Computed values

Formula  Space group  System  Method  Remark  Result  observed
RbLiO  Pnma  (010) surface, 8.7 Å film  DFT-PBEsol  -  ionization energy 2.7 eV  -
tetragonal La4Sc intermetallic  #139  -  DFT (LDA)  -  density of states N(E) averaged over approximately E_F ± 0.2 eV 1.532 states/eV per atom  -
orthorhombic BeGeN2(100) surface  #33  5.1 Å thick film  DFT-r2SCAN  -  calculated band gap 2.4 eV  bulk BeGeN2 (Pmc21): band gap = 4.9 eV (powder, diffuse reflectance)
MgPdGa  -  (10-10) film, about 8 Å thick (on the ordered crystal's own axes), with In for the outermost Ga  MS0  -  electron work function 4.2 eV  -
chalcopyrite AgAlSe2  I-42d  -  r2SCAN0  -  calculated largest spacing between adjacent energy levels near the Fermi level 3.374 eV; calculated E_LUMO − E_HOMO 3.374 eV  band gap = 2.5 eV
monoclinic Zn3Sn2SiO9  #5  -  DFT-PBEsol  -  E_mix (ref. ZnSiO3 and ZnSnO3, both Amm2) -5.039 meV atom⁻¹  -
rhombohedral V3Mo3Sn2 intermetallic  #155  -  DFT-PBEsol  -  density of states N(E) averaged over approximately E_F ± 0.4 eV 0.570 states/eV per atom  -
tetragonal In4SiCS2  #121  -  PBE0+SOC  -  aggregate shear-wave velocity V_S 2.603 km/s; Debye temperature from elastic constants 301.5 K  -
orthorhombic Y3Cu4Si4 (yttrium copper silicide)  #71  -  DFT-r2SCAN  -  formation energy from the elements -0.7 eV atom⁻¹  -
rhombohedral Li2TlBiCl6 (lithium thallium bismuth chloride)  #148  substitutional Zn on the Li site, 1 out of 6  SOGGA  doubtful: it includes the strain energy of another functional's geometry  energy of substitution 3.2 eV  -
monoclinic ordered Hf0.5Zr0.5S0.5Se1.5  #10  neutral Zr vacancy (next to 2 S and 4 Se), 24-atom supercell, referenced to the pure elements  r2SCAN+D3(BJ)  -  defect formation energy 7.8 eV  -
CoGaGe (cobalt gallium germanide)  -  (110)-oriented slab, around 10 Å in thickness, indices relative to the ordered structure's axes, outermost Co exchanged for Fe  DFT (LDA)  -  total magnetic moment per atom 0.2 μ_B/atom  -
NaBaHgBi  F-43m  neutral Hg vacancy, 32-atom cell  DFT-r2SCAN  -  average displacement of first-nearest-neighbor atoms away from the defect site 0.010 Å; maximum displacement of a host atom from its unrelaxed position 0.035 Å  -
Ta8Nb  I4/mmm  (110) surface, 13.9 Å film  DFT-r2SCAN  -  density of states N(E) averaged over approximately E_F ± 0.2 eV 1.280 states/eV per atom  -
trigonal KV2Cl6 (potassium vanadium chloride)  #162  -  SevenNet-0 (machine-learned potential)  -  C44 5.85 GPa; Hill-averaged Poisson ratio 0.315; polycrystalline P-wave velocity 3.326 km/s; aggregate shear-wave velocity V_S 1.730 km/s; Debye temperature from elastic constants 190.4 K  -
hexagonal Co7Pd intermetallic  #187  neutral Co vacancy (site 1 of 3), 24-atom supercell  PBEsol+DMFT  -  largest screened d-shell local moment in the paramagnetic phase 1.063 μB; largest instantaneous d-shell magnetic moment 1.708 μB  -
tetragonal Ca3Ag2Zn intermetallic  #123  (110) surface plane, 7.7 Å thick film  DFT-PBEsol  -  density of states N(E) averaged over approximately E_F ± 0.2 eV 0.752 states/eV per atom  -
rhombohedral In4AlN2As3(11-20) surface  #160  3.9 Å thick film  HSE12  doubtful: this k-mesh is coarse for a metal  ionization energy 5.9 eV  -
La4Cd2Zn2SbP3O4  Fmm2  -  DFT-HSE06  -  calculated band gap 1.5 eV  -
V3P  I-4  neutral C interstitial, 32-atom cell, from the pure elements  DFT-PBEsol  -  defect formation energy 0.9 eV  -
rhombohedral NiIn2GeO6  #146  -  DFT-HSE06  -  a-axis length 5.237 Å; cell parameter along the c axis 13.79 Å  -
rhombohedral ZrTi3C3N  #160  neutral C vacancy (site 1 of 3), 32-atom supercell, referenced to the pure elements  DFT-r2SCAN  -  defect formation energy 1.6 eV  -
orthorhombic CoGa2 intermetallic  #70  (010) surface plane, 8.7 Å thick film  optPBE-vdW  doubtful: it includes the strain energy of another functional's geometry  surface energy 1.2 J m-2  -
TiSTe  P2/m  -  DFT (LDA)  -  density of states N(E) averaged over approximately E_F ± 0.4 eV 0.457 states/eV per atom  -
NbMoB2  Amm2  Ta substituting for Nb, 1 in 7  DFT-r2SCAN  -  energy of substitution 0.0 eV  -
tetragonal Rh4PdAl5 intermetallic  #123  (110) surface plane, 8.3 Å thick film  DFT-HSE06  -  calculated band gap 0.0 eV  -
rhombohedral Cs4KCuBi2 intermetallic  #166  -  PET-OMat-S (machine-learned potential)  -  C44 3.55 GPa; maximum zone-centre vibrational frequency of the computational cell 189.3 cm-1; E_mix (ref. Cs5CuBi2 and K5CuBi2, both R-3m) 23.82 meV atom⁻¹; Hill-averaged Poisson ratio 0.357; polycrystalline P-wave velocity 1.820 km/s; aggregate shear-wave velocity V_S 0.858 km/s  -
hexagonal Co5Cu intermetallic  #187  (11-20) surface plane, 3.7 Å thick film  DFT-HSE06  doubtful: the run may have ended in a false, metastable or unconverged electronic or spin state  electron work function 4.2 eV  -
tetragonal HfRh2Ag intermetallic  #123  neutral Ag vacancy, 32-atom supercell  r2SCAN+SOC  -  density of states N(E) averaged over approximately E_F ± 0.4 eV 0.853 states/eV per atom  -
cubic HfMnIrRh intermetallic  #216  neutral Hf antisite on the Rh site, 32-atom supercell  DFT-PBEsol  -  density of states N(E) averaged over approximately E_F ± 0.4 eV 0.545 states/eV per atom; DOS spin polarization near E_F -2.58 %; net spin magnetization integrated over the cell 34.23 μB; largest local magnetic moment (spin contribution) 3.799 μB  -
hexagonal SrAg3Al2 intermetallic  #191  substitutional In on the Ag site, 1 out of 18  DFT-r2SCAN  -  density of states N(E) averaged over approximately E_F ± 0.4 eV 0.410 states/eV per atom  -
Ti2VSn2S10  C2/m  sheet, 2 layers  DFT-r2SCAN  -  ionization energy 6.5 eV  -